Simulation summary

Br4Cs2F2Mn (I4/mmm, No. 139) / DFT-r2SCAN / average volume per atom: 32.0 Å3/atom
AgGdMg2 (I4/mmm, No. 139) / DFT-r2SCAN / average volume per atom: 22.0 Å3/atom
FeMn4Ni4Pt (P4mm, No. 99), +0.8% biaxial strain parallel to (001) / PET-OMat-S (machine-learned potential) (remark: doubtful: it relaxed to a cell whose proportions differ from the given one's by over 8%) / average volume per atom: 12.7 Å3/atom
PtS2Se4Ta2 (P3m1, No. 156) / r2SCAN+D3(BJ) / average volume per atom: 21.6 Å3/atom
TiW8 (I4/mmm, No. 139) / DFT-r2SCAN / average volume per atom: 15.9 Å3/atom
NY5 (R-3m, No. 166) / r2SCAN+D3(BJ)-ATM / average volume per atom: 26.6 Å3/atom
SiSn (P63mc) / PET-OMat-S (machine-learned potential) / average volume per atom: 28.0 Å3/atom
C30H16N9 (P-1, No. 2) / HSE06+D3(BJ) / average volume per atom: 11.4 Å3/atom [experiment: volume 11.43 Å³/atom (100 K, diffraction)]
Ca2SnTe3 (P-3m1, No. 164) / DFT-r2SCAN / average volume per atom: 32.8 Å3/atom
CdMg4Se3Te2 (Cm, No. 8) / HISS / average volume per atom: 29.2 Å3/atom
Al5As3PSb (Imm2, No. 44) / HSE12s+SOC / average volume per atom: 23.5 Å3/atom
Zr6MoCu (Pmmm) / MACE-MPA-0 (machine-learned potential) / average volume per atom: 20.7 Å3/atom
AgBi2SnTe4 (P2/m, No. 10), P = 2 GPa / DFT-PBEsol / average volume per atom: 28.9 Å3/atom
Ag2CuS2 (P21/c, No. 14), P = 16 GPa / PET-OMat-S (machine-learned potential) / average volume per atom: 15.0 Å3/atom
Co9Ta2W (R3m, No. 160) / DFT-r2SCAN / average volume per atom: 11.5 Å3/atom
WMn2In (P4/mmm) / DFT-PBEsol / average volume per atom: 14.0 Å3/atom
CrNiPdPt (P2/m, No. 10), -1.6% biaxial strain parallel to (010) / SevenNet-l3i5 (machine-learned potential) / average volume per atom: 13.4 Å3/atom
Se7Sr3V2 (I4/mmm, No. 139), P = 4.5 GPa / DFT-PBEsol / average volume per atom: 22.8 Å3/atom
GeMn8 (I4/mmm, No. 139), +1.6% biaxial strain parallel to (001) / DFT-PBEsol / average volume per atom: 10.8 Å3/atom
BFe5Ge2 (I4/mcm, No. 140), +2% biaxial strain parallel to (100) / PET-OMat-S (machine-learned potential) / average volume per atom: 11.6 Å3/atom
CaP2RhTi (I-4m2, No. 119) / MACE-MPA-0 (machine-learned potential) / average volume per atom: 16.8 Å3/atom
C6H5NO3 (P21/m, No. 11), P = 1 GPa / r2SCAN+D3(BJ)-ATM / average volume per atom: 9.1 Å3/atom [experiment: C6H5NO3 (P21/m) at ambient pressure: volume 9.91 Å³/atom (125 K, diffraction)]
HfPd8 (I4/mmm, No. 139), uniaxially strained by +3% along [001] / GFN1-xTB (tight binding) / average volume per atom: 16.8 Å3/atom
Cd4GeHfO8 (C2/m, No. 12) / DFT-r2SCAN / average volume per atom: 13.5 Å3/atom